Simulation summary

optB88-vdW gives WMoSe2Te2 (P-6m2) an elastic modulus C13 of 11.16 GPa, an elastic modulus C33 of 43.45 GPa, an elastic modulus C44 of 12.72 GPa and a ν (Hill average) of 0.229.
PBEsol+D3 gives Ga2AlSb3 (P3m1) an elastic modulus C13 of 28.17 GPa, an elastic modulus C33 of 108.6 GPa and an elastic modulus C44 of 27.37 GPa.
r2SCAN meta-GGA gives Mg2Cd2Se3Te (P3m1) an elastic modulus C13 of 32.77 GPa, an elastic modulus C33 of 76.15 GPa and an elastic modulus C44 of 13.05 GPa.
DFT (PBEsol) predicts that Ba2PbTi3O9 (P-3m1) has an elastic modulus C13 of 104.7 GPa, an elastic modulus C33 of 340.4 GPa, an elastic modulus C44 of 103.2 GPa, a ν (Hill average) of 0.251, a longitudinal acoustic velocity (polycrystalline average) of 6.912 km s⁻¹ and a polycrystalline transverse sound velocity of 3.983 km s⁻¹.
DFT (PBE) predicts that Cd2ZnSeTe2 (P3m1) has an elastic modulus C13 of 26.05 GPa, an elastic modulus C33 of 74.49 GPa, an elastic modulus C44 of 13.99 GPa, a ν (Hill average) of 0.323, a longitudinal acoustic velocity (polycrystalline average) of 3.386 km s⁻¹ and a polycrystalline transverse sound velocity of 1.732 km s⁻¹.
PBE+D3(BJ) gives ReSSe (R3m) an elastic modulus C13 of 37.86 GPa, an elastic modulus C33 of 62.77 GPa, an elastic modulus C44 of 18.06 GPa and a ν (Hill average) of 0.256.
DFT (PBEsol) gives LiAgCl2 (P4/mmm) an elastic modulus C13 of 35.22 GPa, an elastic modulus C33 of 71.83 GPa and an elastic modulus C44 of 10.83 GPa.
DFT (PBE) predicts that In2ClI (P4/mmm) has an elastic modulus C13 of 6.94 GPa, an elastic modulus C33 of 32.42 GPa, an elastic modulus C44 of 2.91 GPa and a ν (Hill average) of 0.333.
PBE+D3(BJ) predicts that Bi3SbS6 (R-3m) has an elastic modulus C13 of 21.10 GPa, an elastic modulus C33 of 39.14 GPa and an elastic modulus C44 of 23.02 GPa.
r2SCAN+D3(BJ) gives In2TeSe (P3m1) an elastic modulus C13 of 10.90 GPa, an elastic modulus C33 of 29.02 GPa, an elastic modulus C44 of 8.96 GPa and a ν (Hill average) of 0.259.
DFT (PBE) predicts that ZrNbC2 (P4/mmm) has an elastic modulus C13 of 108.0 GPa, an elastic modulus C33 of 584.0 GPa, an elastic modulus C44 of 171.3 GPa, a ν (Hill average) of 0.206, a longitudinal acoustic velocity (polycrystalline average) of 8.476 km s⁻¹ and a polycrystalline transverse sound velocity of 5.160 km s⁻¹.
DFT-LDA predicts that B2NP (P-6m2) has an elastic modulus C13 of 4.19 GPa, an elastic modulus C33 of 34.26 GPa and an elastic modulus C44 of 12.16 GPa.
DFT (PBEsol) gives ZrSi5N8 (R-3m) an elastic modulus C13 of 120.2 GPa, an elastic modulus C33 of 501.2 GPa, an elastic modulus C44 of 171.6 GPa, a ν (Hill average) of 0.216, a longitudinal acoustic velocity (polycrystalline average) of 10.68 km s⁻¹ and a polycrystalline transverse sound velocity of 6.429 km s⁻¹.
PBE+D3(BJ) predicts that MoSeTe (R3m) has an elastic modulus C13 of 20.86 GPa, an elastic modulus C33 of 60.77 GPa, an elastic modulus C44 of 23.89 GPa and a ν (Hill average) of 0.216.
DFT (PBEsol) gives PbZrO2Se (P4/mmm) an elastic modulus C13 of 26.99 GPa, an elastic modulus C33 of 156.6 GPa, an elastic modulus C44 of 20.57 GPa and a ν (Hill average) of 0.293.
Experimentally, AlSb (F-43m) has a Poisson's ratio of 0.268 (isotropic average of measured elastic constants), a Knoop hardness of 4 GPa and a longitudinal speed of sound of 4.85 km/s (298 K). DFT (PBE) gives wurtzite AlSb (P6_3mc) an elastic modulus C13 of 23.17 GPa, an elastic modulus C33 of 104.5 GPa, an elastic modulus C44 of 22.95 GPa, a ν (Hill average) of 0.261, a Vickers hardness (empirical model) of 4.255 GPa and a longitudinal acoustic velocity (polycrystalline average) of 4.617 km s⁻¹.
DFT (PBE) gives Al3PAs2 (I-4m2) an elastic modulus C13 of 52.77 GPa, an elastic modulus C33 of 110.1 GPa, an elastic modulus C44 of 53.96 GPa, a ν (Hill average) of 0.256, a Vickers hardness (empirical model) of 6.366 GPa and a longitudinal acoustic velocity (polycrystalline average) of 6.326 km s⁻¹.
DFT (PBE) predicts that ScInGa2O6 (R3) has an elastic modulus C13 of 110.5 GPa, an elastic modulus C33 of 256.8 GPa, an elastic modulus C44 of 65.29 GPa, a ν (Hill average) of 0.317, a longitudinal acoustic velocity (polycrystalline average) of 6.885 km s⁻¹ and a polycrystalline transverse sound velocity of 3.564 km s⁻¹.
DFT (PBEsol) predicts that LaGa2 (P6/mmm) has an elastic modulus C13 of 40.08 GPa, an elastic modulus C33 of 105.7 GPa, an elastic modulus C44 of 60.15 GPa, a ν (Hill average) of 0.195, a longitudinal acoustic velocity (polycrystalline average) of 4.727 km s⁻¹ and a polycrystalline transverse sound velocity of 2.909 km s⁻¹.
DFT (PBE) gives Zn2SeTe (P3m1) an elastic modulus C13 of 25.60 GPa, an elastic modulus C33 of 85.29 GPa, an elastic modulus C44 of 15.58 GPa, a ν (Hill average) of 0.316, a longitudinal acoustic velocity (polycrystalline average) of 3.733 km s⁻¹ and a polycrystalline transverse sound velocity of 1.938 km s⁻¹.
DFT-LDA gives Sc2Ge2S5 (P-3m1) an elastic modulus C13 of 25.91 GPa, an elastic modulus C33 of 75.82 GPa and an elastic modulus C44 of 19.35 GPa.
In experiments on S (amorphous, glassy), the Poisson's ratio is 0.379 (273 K). DFT (PBE) predicts that S (P3_121) (remark: doubtful: it relaxed to a cell whose proportions differ from the given one's by over 8%) has an elastic modulus C13 of 1.39 GPa, an elastic modulus C33 of 93.62 GPa, an elastic modulus C44 of 0.99 GPa and a ν (Hill average) of 0.256.
PBE+D3(BJ) gives PtSeTe (P3m1) an elastic modulus C13 of 48.46 GPa, an elastic modulus C33 of 76.74 GPa, an elastic modulus C44 of 43.68 GPa, a ν (Hill average) of 0.268, a longitudinal acoustic velocity (polycrystalline average) of 3.577 km s⁻¹ and a polycrystalline transverse sound velocity of 2.014 km s⁻¹.
DFT-LDA predicts that Zn6S2Se3Te (P3m1) has an elastic modulus C13 of 42.16 GPa, an elastic modulus C33 of 138.9 GPa, an elastic modulus C44 of 25.16 GPa, a ν (Hill average) of 0.311, a longitudinal acoustic velocity (polycrystalline average) of 4.604 km s⁻¹ and a polycrystalline transverse sound velocity of 2.412 km s⁻¹.